Calculated properties

We ran PET-OMAD-S (machine-learned potential) on trigonal HfZrSnO₆ in P3m1, trigonal (under an applied pressure of 15 GPa) and found that its V/N is 10.2 Å^3/atom.
When TaWCo6 in P-6m2 (+2.4% uniaxial strain along [11-20]) is calculated with PET-MAD-S 1.6 (machine-learned potential), the V/N is 11.5 Å^3/atom.
In the lab, ZnS (4-layer polytype, P63mc) at ambient pressure shows a volume of 19.81 Å³/atom (diffraction). When ZnS in P63mc (at 12 GPa) is calculated with Stillinger-Weber (force field), the V/N is 18.2 Å^3/atom.
When BaCoPtAs2 in I-4m2 is calculated with DFT (PBEsol) (remark: not the ground state), the V/N is 20.5 Å^3/atom.
When CuCdInO3 in P3m1 (at 20 GPa) is calculated with DFT (r2SCAN), the V/N is 11.0 Å^3/atom.
We ran MACE-MPA-0 (machine-learned potential) on ordered AlSb$_{0.5}$P$_{0.5}$ in Ima2 and found that its V/N is 24.7 Å^3/atom.
In the lab, AgGaTe2 (I-42d) shows a volume of 29.51 Å³/atom (diffraction). We ran DFT (PBEsol) on silver gallium ditelluride (AgGaTe$_2$) in I4/mcm and found that its V/N is 25.2 Å^3/atom.
Measurements on Ge (Fd-3m) find a volume of 22.64 Å³/atom (298 K, diffraction). We ran DFT (PBE) on BC8 germanium and found that its V/N is 22.0 Å^3/atom.